According to PBEsol, AlCdAgTe3 [Cm] (+0.8% biaxial strain in the (001) plane) has a computed minimum direct band gap of 0.440 eV.

At the PBEsol level, GaZn2AgO4 [Ama2] (remark: doubtful: it relaxed to a cell whose proportions differ from the given one's by over 8%) shows a formation enthalpy of -1.28 eV per atom.

At the HSE06 level, ZnAg4Sr [P-6m2] (+1% biaxial strain in the (0001) plane) shows a volume per atom of 22.1 A^3/atom.

According to PET-OMAD-S (machine-learned potential), Sn2TiWTe8 [C2/m] (remark: without LO-TO splitting) has a maximum zone-center phonon frequency (no LO-TO splitting) of 244 1/cm.

At the PBEsol level, Sn2Au2Co [P3m1] shows a computed electronic band gap of 0.00 eV.

According to HSE06, Pb4ZnSe5 [R-3m] has a volume per atom of 27.0 A^3/atom.

At the CHGNet 0.3.0 (machine-learned potential) level, L10 RhV (remark: doubtful: it relaxed to a cell whose proportions differ from the given one's by over 8%) shows a volume per atom of 13.8 A^3/atom. Experimentally, it has a volume of 13.58 Å³/atom (diffraction).

According to mBEEF, NiNa3O2 [P42/mnm] has a highest spin moment of any atom of 0.866 μ_B.

At the PBEsol level, PtLaGe2 [Cmcm] shows a theoretical density of 9.639 g/cm3, an average nearest-neighbor distance of 2.668 angstrom, a length of lattice vector a of 4.365 angstrom, a b-axis length of 17.17 angstrom, a length of lattice vector c of 4.407 angstrom and an average first-shell bond length around the Ge site of 2.507 angstrom. Experimentally, it has a = 4.377, b = 17.186, c = 4.394 Å (X-ray diffraction, on the paper's own axes).

At the PBEsol level, PdV3N [Pm-3m] shows a formation enthalpy of -0.72 eV per atom.

At the r2SCAN level, YCa3NP2 [Immm] (on the lattice of Ca3LaNP2) shows an average nearest-neighbor distance of 2.584 angstrom and an avg. NN distance at the Y site (2 neighbors) of 2.398 angstrom.

At the SevenNet-0 (machine-learned potential) level, BiAg2LaO2Se2 [P4mm] shows a volume per atom of 20.2 A^3/atom.

According to BEEF-vdW, SnZnS2 [P3m1] has a formation enthalpy of -0.56 eV per atom.

According to r2SCAN, AsSnPS6 [R3] has an average electron effective mass of 0.29 m0.

At the HSE06 level, Ca2MnSe3 [Cmcm] (spins alternating (001) planes) shows a computed minimum direct band gap of 2.766 eV and a highest spin moment of any atom of 4.389 μ_B.

At the PBEsol level, Mn2Ti2CSi2 [I4/mmm] (on the lattice of Mn2Zr2CSi2) shows an average nearest-neighbor distance of 2.173 angstrom and an average first-shell bond length around the Ti site of 2.231 angstrom.